DFT results

We ran anisotropic Eliashberg theory in PBEsol on 1T-TiSe2 (space group P-3m1, #164) and found that its T_c obtained by solving the anisotropic Eliashberg equations is 2.0 K.

We ran anisotropic Eliashberg theory in PBEsol on Y2SCl2 (space group R-3m, #166) and found that its T_c obtained by solving the anisotropic Eliashberg equations is 1.6 K.

When NbO (space group Pm-3m, #221) is calculated with anisotropic Eliashberg theory in PBEsol, the T_c obtained by solving the anisotropic Eliashberg equations is 1.8 K. When it is measured, the superconducting temperature is 1.25 K (NaCl type, highest for the substance).

When Sr2Pd4As3 (space group I-4m2, #119) is calculated with anisotropic Eliashberg theory in PBEsol, the T_c obtained by solving the anisotropic Eliashberg equations is 0.4 K.

We ran anisotropic Eliashberg theory in PBEsol on NaCl-type PaAs and found that its T_c obtained by solving the anisotropic Eliashberg equations is 0.0 K.

We ran anisotropic Eliashberg theory in PBEsol on Zr (space group Fm-3m) and found that its T_c obtained by solving the anisotropic Eliashberg equations is 12.1 K. Experimentally, Zr (P63/mmc) has a superconducting temperature of 0.546 K (natural isotopic composition).

We ran anisotropic Eliashberg theory in PBEsol on Ba6Pd2Ag (space group P-31m, #162) and found that its T_c obtained by solving the anisotropic Eliashberg equations is 0.0 K.

When V3Mo3Si2 (space group R32) is calculated with anisotropic Eliashberg theory in PBEsol, the T_c obtained by solving the anisotropic Eliashberg equations is 0.1 K.

We ran anisotropic Eliashberg theory in PBEsol on Nb4SiC2 (space group Cmcm, #63) and found that its T_c obtained by solving the anisotropic Eliashberg equations is 0.5 K.

When TiIrGe (space group Pnma, #62) is calculated with anisotropic Eliashberg theory in PBEsol, the T_c obtained by solving the anisotropic Eliashberg equations is 6.0 K. In experiments on TiIrGe (Pnma), the superconducting temperature is 2.24 K (roughly, by resistivity, susceptibility and heat capacity, on a polycrystal).

When Y3Pd2 (space group R-3, #148) is calculated with anisotropic Eliashberg theory in PBEsol, the T_c obtained by solving the anisotropic Eliashberg equations is 1.9 K.

When TbCd3 (space group P6_3/mmc, #194) is calculated with anisotropic Eliashberg theory in PBEsol, the T_c obtained by solving the anisotropic Eliashberg equations is 0.2 K.